First-principles data

At the HSE06 hybrid DFT level, NaRbF₂ (space group P4/nmm) shows a calculated band gap of 7.75 eV.
According to r2SCAN meta-GGA, RhRu₅ (space group Cm) has a calculated band gap of 0.00 eV.
At the r2SCAN meta-GGA level, Y₄SiSe₃ (space group I4/mmm) shows a calculated band gap of 0.00 eV.
According to r2SCAN meta-GGA, AlAgPdMg (space group F-43m) has a calculated band gap of 0.00 eV.
According to HSE06 hybrid DFT, BiTaO₄ (bismuth orthotantalate) (space group Cm) has a calculated band gap of 4.19 eV. In the lab, BiTaO4 (P-1) shows a band gap of 3.06 eV (powder, UV-vis diffuse reflectance).
At the r²SCAN+rVV10 level, TlAgAt₂ (space group I4/mcm) shows a calculated band gap of 1.40 eV.
According to HSE06 hybrid DFT, Mg₃AgCl₈ (space group C2/m) has a calculated band gap of 1.37 eV.
According to HSE06 hybrid DFT, InFeRbCl₆ (space group C2) has a calculated band gap of 3.50 eV.
At the HSE06 hybrid DFT level, Rb2SeF6 (space group P-3m1) shows a calculated band gap of 5.42 eV.
According to HSE06 hybrid DFT, Zr2SeS3 (space group Pmn21) has a calculated band gap of 1.53 eV.
According to r2SCAN meta-GGA, NbCoGa (space group R3m) has a calculated band gap of 0.00 eV.
At the HSE06 hybrid DFT level, C₁₄H₁₈O₆ (space group P-1) shows a calculated band gap of 4.25 eV.
According to r²SCAN+rVV10, CdFr₄As₂ (space group R-3m) has a calculated band gap of 0.42 eV.
According to HSE06 hybrid DFT, KHBr (space group C2/m) has a calculated band gap of 6.20 eV.
According to r2SCAN meta-GGA, Y5Pt2In (space group I4/mcm) has a calculated band gap of 0.00 eV.
At the HSE06 hybrid DFT level, Pt₄Ti₂HfSb₄ (space group I-42m) shows a calculated band gap of 1.54 eV.
According to HSE06 hybrid DFT, NiLiF₄ (space group P2₁/c) has a calculated band gap of 3.05 eV.
According to r²SCAN+rVV10, C₂₄H₁₈CuN₈O₂ (space group P-1) has a calculated band gap of 1.36 eV.
According to HSE06 hybrid DFT, FeCaPoO₆ (space group P-31c) has a calculated band gap of 1.87 eV.
At the HSE06 hybrid DFT level, Rb₂CrO₄ (dirubidium chromate) (space group Pnma) shows a calculated band gap of 4.60 eV.
According to HSE06 hybrid DFT, CdCaRb₂P₂ (space group Ibam) has a calculated band gap of 1.76 eV.
According to HSE06 hybrid DFT, PaAgKTe₃ (space group Cmcm) has a calculated band gap of 1.90 eV.
According to r2SCAN meta-GGA, Ni₅Gd (space group P6/mmm) has a calculated band gap of 0.00 eV.
According to r2SCAN meta-GGA, LiPuO4 (space group P21/c) has a calculated band gap of 1.72 eV.
At the r2SCAN meta-GGA level, GaNiY (space group Pnma) shows a calculated band gap of 0.00 eV.
According to HSE06 hybrid DFT, CrPb₂KBr₈ (space group P2/m) has a calculated band gap of 2.30 eV.
At the HSE06 hybrid DFT level, PtEuSr₂O₆ (space group P2₁/c) shows a calculated band gap of 0.91 eV.
At the HSE06 hybrid DFT level, Au2S (space group Cmcm) shows a calculated band gap of 0.95 eV.
According to HSE06 hybrid DFT, Sn₂Cu₆Ca (space group P4/mmm) has a calculated band gap of 0.00 eV.
According to r2SCAN meta-GGA, SrCaMg2In4 (space group R-3m) has a calculated band gap of 0.00 eV.
At the r2SCAN meta-GGA level, VWMn4 (space group F-43m) shows a calculated band gap of 0.00 eV.
At the GW (G0W0@r²SCAN) level, AuNa₃S₂ (space group R-3c) shows a calculated band gap of 4.31 eV.